| Compound | Symmetry | System | Method | Remark | Result | experiment |
|---|---|---|---|---|---|---|
| Al2GaP3 | P3m1, no. 156 | +0.8% uniaxial strain along [0001] | GLLB-SC | - | calculated direct band gap 3.273 eV | - |
| C10H6Cl2N4 | P-1, no. 2 | - | HSE06+D3 | - | calculated direct band gap 2.599 eV | - |
| Zn3MgSTe3 | Amm2, no. 38 | -2% uniaxial strain along [100] | TPSSh | - | calculated direct band gap 1.201 eV | - |
| alpha-nitrogen | Pa-3, no. 205 | - | DFT-LDA | - | calculated direct band gap 6.999 eV | N2 (Pa-3): optical gap 8.5 eV (film, 6 K, VUV absorption) |
| Sn3Si3N8 | C2, no. 5 | - | HSE06 hybrid DFT | - | calculated direct band gap 2.939 eV | - |
| cesium hydride | Pm-3m, no. 221 | +3% biaxial strain in the (111) plane | HSE06 hybrid DFT | - | calculated direct band gap 3.533 eV | CsH (Fm-3m): band gap 4.4 eV (at zero pressure) |
| lead orthogermanate | I4/mmm, no. 139 | at 16 GPa | DFT (PBEsol) | - | calculated direct band gap 2.007 eV | - |
| SnNaF2Br | P21/m, no. 11 | on the lattice of NaSnF2Cl | r²SCANh | - | calculated direct band gap 4.310 eV | - |
| C10H20N6NiO8S2 | P-1, no. 2 | at 0.5 GPa | HSE06+D3(BJ) | doubtful: the cell isn't fully relaxed | calculated direct band gap 3.690 eV | - |
| Ca4Sb2S | I4/mmm | - | HSE06 hybrid DFT | - | calculated direct band gap 1.804 eV; hole effective mass m_h* harmonically averaged over directions 0.311 m_0 | - |
| Li4NI | P4/nmm, no. 129 | - | r²SCAN+D3(BJ) | - | calculated direct band gap 0.857 eV | - |
| Al3In2N5 | C2/m, no. 12 | +2% biaxial strain in the (001) plane | DFT (PBEsol) | - | calculated direct band gap 1.958 eV | - |
| Ga3AlLa4O12 | P-1, no. 2 | - | HSE06 hybrid DFT | - | calculated direct band gap 5.914 eV; Voigt–Reuss–Hill shear modulus 95.63 GPa; polycrystalline Young's modulus (Hill) 243.6 GPa; ν (Hill average) 0.274; polycrystalline longitudinal sound velocity 6.586 km s⁻¹; polycrystalline transverse sound velocity 3.676 km s⁻¹ | - |
| C8H20Cl4Se2Sn | P21/c | - | DD-RSH-CAM | - | calculated direct band gap 5.476 eV | - |
| AgBC4N4 | P-43m | +1.6% uniaxial strain along [001] | DFT-LDA | - | calculated direct band gap 4.369 eV | - |
| MgPbSe2 | Pmmn, no. 59 | +1.5% shear strain between [010] and [100] | HSE06 hybrid DFT | - | calculated direct band gap 1.957 eV | - |
| Zr2BiKO6 | R3, no. 146 | - | HSE12s | - | calculated direct band gap 5.165 eV | - |
| C6H3Cl2NO2 | P21/m, no. 11 | at 6 GPa | r²SCAN+D3(BJ) | - | calculated direct band gap 2.111 eV | - |
| AuInGeSe2S2 | C2 | - | HSE06 hybrid DFT | - | calculated direct band gap 1.788 eV | - |
| HfZrSi2C4 | P3m1 | +1.5% biaxial strain in the (0001) plane | rev-vdW-DF2 | - | calculated direct band gap 0.991 eV | - |
| CaHfSiGeO7 | P1 | - | HSE06 hybrid DFT | - | calculated direct band gap 6.448 eV | - |
| C7H4Cl2O | P21, no. 4 | - | SCAN+rVV10 | - | calculated direct band gap 3.041 eV | - |
| Mg2WMoN4 | P-6m2 | - | SCAN+rVV10 | - | calculated direct band gap 1.727 eV | - |
| 2H-MoTe2 | P63/mmc | - | vdW-DF3-opt2 | - | calculated direct band gap 0.998 eV | smallest direct gap 1.03 eV (room-temperature photoluminescence) |